First-principles data

## hexagonal Cu$_{3}$Si (space group P6$_{3}$/mmc, No. 194)
LDA results
D(E) averaged from about 0.2 eV below to about 0.2 eV above E$_{F}$: 0.259 states/eV per atom

## CuAgHgSiSeTe3 (space group P1), on the lattice of NaAgHgSiSeTe3
r²SCAN results
theoretical minimum direct band gap: 0.434 eV

## monoclinic IrSnSe$_{4}$ (space group C2/m, No. 12), +0.8% biaxial strain in the (100) plane
r²SCAN+D3(BJ) results
longest Sn–neighbour distance in the first coordination sphere: 2.730 Å
lattice strain perpendicular to the (100) planes: -0.556 %

## orthorhombic LuSeF (space group Cmcm, No. 63)
GGA-PBEsol results
V/N: 20.1 Å^3/atom

## Pt3Al (space group Fm-3m), on the lattice of Cu3Al
EAM (force field) results
lowest q = 0 optical phonon frequency ν$_{opt}$ (minus sign if imaginary): 122.4 cm-1

## monoclinic Pt$_{5}$Cd (space group C2/m, No. 12), on the lattice of Pt5Zn
r²SCAN results
average nearest-neighbor distance ⟨d$_{NN}$⟩: 2.727 Å
⟨d⟩ from the Cd site to its 12 NNs: 2.775 Å

## orthorhombic AgTaWMo (space group Pmmm, No. 47)
HSEsol results
theoretical bandgap energy: 0.00 eV

## orthorhombic Na$_{2}$ZrO$_{3}$ (space group Cmmm, No. 65)
MACE-MPA-0 (machine-learned potential) results
formation energy: -2.58 eV per atom
expt.: Na2ZrO3 (C2/c): formation enthalpy = -1686 kJ/mol, or -2.913 eV/atom (powder, 298.15 K, hydrofluoric-acid solution calorimetry)

## Al3InAs4 (space group P-43m), at 6 GPa
GGA-PBEsol results
V/N: 22.3 Å^3/atom

## orthorhombic Hf$_{2}$TiZr$_{6}$Ag$_{3}$ (space group Cmmm, No. 65), +3% biaxial strain in the (001) plane
SevenNet-l3i5 (machine-learned potential) results
total energy per atom referenced to zero strain: 3.892 meV/atom
average in-plane stress (tensile positive): 0.883 GPa

## rhombohedral ZnCN$_{2}$ (space group R-3m, No. 166)
PET-MAD-S 1.6 (machine-learned potential) results
elastic stiffness constant C$_{44}$: 15.20 GPa
polycrystalline Poisson's ratio ν (Hill average): 0.367

## monoclinic ordered CSi$_{0.5}$Ge$_{1.5}$ (space group Cm, No. 8)
HSE06 results
remark: doubtful: it includes the strain energy of another functional's geometry
formation energy: 0.47 eV per atom